First-principles data

Cr1 Mo1 N2 (space group P6_3/mmc, hexagonal), +2.4% biaxial strain in the (0001) plane / DFT-PBE / V/N 9 Å^3/atom
Al1 Mg1 Rh2 (space group Fm-3m, cubic) / DFT (r2SCAN) / V/N 14 Å^3/atom
Ge2 Sb1 Ta1 (space group R3m, rhombohedral) / DFT (r2SCAN) / V/N 21 Å^3/atom
Ba1 O2 S1 Si1 (space group P4/mmm, tetragonal), at 10 GPa / DFT (LDA) / V/N 13 Å^3/atom
Al1 B1 N2 (space group R3m, rhombohedral), +2% biaxial strain in the (0001) plane / DFT (LDA) / V/N 8 Å^3/atom
SrPbPBr (space group Pmm2) / LAK / V/N 43 Å^3/atom
Nb1 Si6 Ta2 (space group C222, orthorhombic), +2% biaxial strain in the (001) plane / DFT (r2SCAN) / V/N 15 Å^3/atom
Hf1 N4 Ti1 Zr2 (space group Pmm2, orthorhombic), +2% biaxial strain in the (001) plane / DFT (r2SCAN) / V/N 12 Å^3/atom
F1 P1 Pb1 Sn1 (space group Amm2, orthorhombic), at 1 GPa / PET-MAD-S 1.6 (machine-learned potential) (remark: doubtful: it relaxed to a cell whose proportions differ from the given one's by over 8%) / V/N 23 Å^3/atom
In1 N6 Sc4 Y1 (space group C2/m, monoclinic) / DFT (r2SCAN) / V/N 12 Å^3/atom
Mn1 O4 W1 (space group Cmmm, orthorhombic) / SevenNet-l3i5 (machine-learned potential) / V/N 12 Å^3/atom; vs experimental value: Mn1 O4 W1 (P2/c): volume = 11.58 Å³/atom (diffraction)
alpha-MoO3 (space group Pnma, orthorhombic) / DFT (LDA) / V/N 12 Å^3/atom; vs experimental value: volume = 12.69 Å³/atom (diffraction)
Ag1 As1 Sr1 (space group P6_3/mmc, hexagonal), -1.2% uniaxial strain along [1-100] / MACE-MPA-0 (machine-learned potential) / V/N 25 Å^3/atom; vs experimental value: unstrained Ag1 As1 Sr1 (P63/mmc): volume = 24.55 Å³/atom (diffraction)
Ge1 O8 Si1 Zr2 (space group P-4m2, tetragonal), -1.5% biaxial strain in the (100) plane / PET-OMat-S (machine-learned potential) / V/N 25 Å^3/atom
ordered Sc0.6Ga0.4N (space group I4/mmm, tetragonal), +1% biaxial strain in the (100) plane / PET-MAD-S 1.6 (machine-learned potential) / V/N 11 Å^3/atom
WMoS3Se (space group P3m1) / GFN1-xTB (tight binding) / V/N 18 Å^3/atom
Ni2AgSn (space group Fm-3m), +1.6% biaxial strain in the (111) plane / DFT (r2SCAN) / V/N 15 Å^3/atom
TaNb3W4Mo4 (space group Cm), -3% uniaxial strain along [100] / SevenNet-0 (machine-learned potential) / V/N 17 Å^3/atom
rhombohedral LaGaO3, +1.5% uniaxial strain along [0001] / PET-OMat-S (machine-learned potential) / V/N 12 Å^3/atom; vs experimental value: unstrained LaGaO3 (R-3c): volume = 11.91 Å³/atom (diffraction)
LaAsTe3 (space group P21/m), -1.5% uniaxial strain along [100] / MACE-MPA-0 (machine-learned potential) (remark: doubtful: it relaxed to a cell whose proportions differ from the given one's by over 8%) / V/N 31 Å^3/atom
C5 Hf1 Ta2 V2 (space group Immm, orthorhombic), +1.6% biaxial strain in the (010) plane / DFT (r2SCAN) / V/N 11 Å^3/atom
C1 Cr1 N1 Zr1 (space group R3m, rhombohedral), -1.5% biaxial strain in the (0001) plane / DFT-PBEsol (remark: not the ground state) / V/N 10 Å^3/atom
ZnSiO3 (space group Cm) / DFT-PBEsol / V/N 10 Å^3/atom; vs experimental value: ZnSiO3 (C2/c): volume = 11.05 Å³/atom (diffraction)
As1 In3 N1 P1 (space group P3m1, trigonal), +0.75% uniaxial strain along [0001] / PET-OMat-S (machine-learned potential) / V/N 24 Å^3/atom
TlPbI3 (space group Pm-3m) / PET-MAD-S 1.6 (machine-learned potential) / V/N 49 Å^3/atom; vs experimental value: TlPbI3 (Cmcm): volume = 40.81 Å³/atom (diffraction)
HfO2 (space group P-3m1) / PBE+D3(BJ) / V/N 14 Å^3/atom; vs experimental value: HfO2 (P21/c): volume = 11.53 Å³/atom (diffraction)
Mg1 O8 Si1 V2 (space group Amm2, orthorhombic) / DFT (LDA) / V/N 10 Å^3/atom
Ba2LaCu3O7 (space group Pmmm), at 10 GPa / DFT (r2SCAN) / V/N 13 Å^3/atom
La2Ti2O7 (space group Cmc21), -1.5% biaxial strain in the (010) plane / DFT-PBEsol / V/N 12 Å^3/atom; vs experimental value: unstrained La2Ti2O7 (P21): volume = 12.65 Å³/atom (diffraction)
Co1 Ni4 Si10 (space group I4/m, tetragonal), at 10 GPa / DFT-PBEsol / V/N 12 Å^3/atom
Co2 Fe5 Ni1 Pd2 (space group Amm2, orthorhombic), +2% uniaxial strain along [100] / EAM (force field) (remark: doubtful: it relaxed to a cell whose proportions differ from the given one's by over 8%) / V/N 12 Å^3/atom
Cu2 N2 Th1 (space group P-3, trigonal), at 6 GPa / PET-OMat-S (machine-learned potential) / V/N 13 Å^3/atom